How well do first-principles methods describe Eu2PdH4 (Pnma)?

Volume: calculated: r²SCAN 13.58 Å³/atom | lab: 13.93 Å³/atom (diffraction)